Within DFT-PBEsol, MoHf2N3 (Immm) is found to have a calculated bandgap energy of 0.0 eV.
Within DFT (LDA), Al4GaSb5 (Cm) (ε_biax = +2.4% in the (100) plane, all other strains zero) is found to have a calculated bandgap energy of 0.4 eV. In experiments on Al0.8Ga0.2Sb (alloy, F-43m), the band gap is 1.49 eV (300 K, cast ingot, p-type 8.6e17 to 2.8e18 cm-3, optical).
wurtzite InAs (P63mc) (at 2 GPa) was studied in DFT-r2SCAN, where its calculated bandgap energy equals 0.3 eV. Experiment gives InAs (wurtzite, P63mc) a band gap of 0.48 eV (nanostructure, 10 K, polarized photocurrent spectroscopy).
Within DFT-PBEsol, rock-salt titanium nitride (ε_biax = +2% in the (001) plane, all other strains zero) is found to have a calculated bandgap energy of 0.0 eV. In experiments on unstrained TiN (rock-salt (B1), Fm-3m), the band gap is 0 eV (a metal, no gap).
Within HSE06@PBE, AlGaN2 (P3m1) (-2.25% strain along [11-20], no Poisson relaxation) is found to have a calculated bandgap energy of 4.5 eV.
LN-type zinc metastannate was studied in DFT-PBE, where its calculated bandgap energy equals 0.8 eV. In experiments on it, the band gap is 3.4 eV.
Ti3SrBa2O9 (Cmmm) was studied in DFT-PBE, where its calculated bandgap energy equals 1.8 eV.
Within DFT-r2SCAN, GaSc3N4 (P4/mmm) (strained +2.4% in shear between [100] and [001]) is found to have a calculated bandgap energy of 0.6 eV.
Within DFT-r2SCAN, Cs3As5O9 (P31m) is found to have a calculated bandgap energy of 3.7 eV.
lead metaniobate (PbNb2O6) (R3) was studied in DFT-PBE, where its calculated bandgap energy equals 2.7 eV.
Within GLLB-SC, ScGe2SbTe5 (P3m1) is found to have a calculated bandgap energy of 0.8 eV.
BiMn2Cl (P4mm) was studied in HSEsol, where its calculated bandgap energy equals 0.0 eV.
epsilon-FeSi (P213) (-4.5% uniaxial strain along [111], other dimensions held) was studied in HSEsol (remark: doubtful: the step to a band edge, which was taken from another method's bands, may not hold here), where its calculated bandgap energy equals 1.2 eV. Experimentally, unstrained FeSi (cubic, P213) has a band gap of 0.06 eV (approximate, below 100 K; gap closes at higher temperature).
aluminum arsenate (AlAsO4) (I-4) (ε_biax = +1.6% in the (001) plane, all other strains zero) was studied in DFT-PBEsol, where its calculated bandgap energy equals 4.3 eV.
CdI2-type germanium diselenide (at the lattice parameters of SnSe2) was studied in DFT (LDA), where its calculated bandgap energy equals 0.0 eV. When unstrained GeSe2 (amorphous) is measured, the optical gap is 2.2 eV (optical absorption).
Within PBE0@PBE, α-quartz germanium dioxide is found to have a calculated bandgap energy of 6.1 eV. When it is measured, the band gap is 6.6 eV (hexagonal, quartz type).
Ta2LuScO8 (P2) was studied in DFT-PBE, where its calculated bandgap energy equals 4.0 eV.
Within rSCAN, YAlO3 (R-3c) is found to have a calculated bandgap energy of 5.6 eV.
Within DFT (LDA), ZrSeTe (P-6m2) is found to have a calculated bandgap energy of 0.0 eV.
Within PBEsol0, WMoO6 (P4mm) (-1.5% biaxial strain in the (001) plane, other dimensions held) is found to have a calculated bandgap energy of 1.9 eV.
Ge3Si7 (Cm) was studied in HSE06@PBE, where its calculated bandgap energy equals 1.0 eV. In experiments on Si0.70Ge0.30 (alloy, amorphous), the optical gap is 1.5 eV (film, hydrogenated amorphous alloy).
paraelectric lithium niobate was studied in DFT (LDA), where its calculated bandgap energy equals 2.4 eV. Experimentally, LiNbO3 (R3c) has an optical gap of 3.8 eV (optical absorption).
ScGe2TaO6 (Fm-3m) (pressure: 4.5 GPa) was studied in DFT-r2SCAN, where its calculated bandgap energy equals 2.0 eV.
Within DFT (LDA), PSe (P-3m1) (+2.25% uniaxial strain parallel to [11-20]) is found to have a calculated bandgap energy of 0.0 eV.